PET-MAD-S 1.6+D3(BJ) (machine-learned potential) gives Cd4S5TeZn2 (P3m1) a bulk modulus of 61 GPa.

MACE-MPA-0 (machine-learned potential) gives Cs4H4NiPt (P4/mmm) a bulk modulus of 12 GPa.

SevenNet-l3i5 (machine-learned potential) predicts that AgAlAu (R3m) has a bulk modulus of 103 GPa.

MACE-MPA-0 (machine-learned potential) gives Al2Ru (I4/mmm) a bulk modulus of 175 GPa.

PET-OMAD-S (machine-learned potential) gives AsLiMg (Pnma) a bulk modulus of 46 GPa.

GFN1-xTB (tight binding) predicts that ordered Sn0.125Si0.875 (I-42m) has a bulk modulus of 86 GPa.

SevenNet-0 (machine-learned potential) predicts that Mg3N2O8 (P2_1/c) has a bulk modulus of 74 GPa.

MACE-MPA-0 (machine-learned potential) gives ordered In0.25Ga0.375Al0.375N (Pm) a bulk modulus of 158 GPa.

As measured, Mo (Im-3m) has a bulk modulus of 261 GPa (fiber). DFT-LDA gives bcc Mo a bulk modulus of 293 GPa.

EAM (force field) gives Mo5Ta3 (Pmmm) a bulk modulus of 239 GPa.

GGA-PBEsol gives rock-salt SZr a bulk modulus of 150 GPa.

MACE-MPA-0 (machine-learned potential) predicts that Ba2O6PbSn (P4/mmm) has a bulk modulus of 113 GPa.

GGA-PBE predicts that ScBN2 (P4/mmm) has a bulk modulus of 200 GPa.

In experiments on InP (F-43m), the bulk modulus is 71 GPa (cubic). r²SCAN+D4 predicts that zinc-blende InP (F-43m) has a bulk modulus of 69 GPa.

In experiments on NSc (Fm-3m), the bulk modulus is 221 GPa (powder, synchrotron XRD in a diamond anvil cell to 53.9 GPa). GGA-PBE gives NSc (P6_3/mmc) (P63/mmc starting geometry) a bulk modulus of 188 GPa.

GGA-PBE predicts that TaTe4 (P4/mcc) has a bulk modulus of 33 GPa.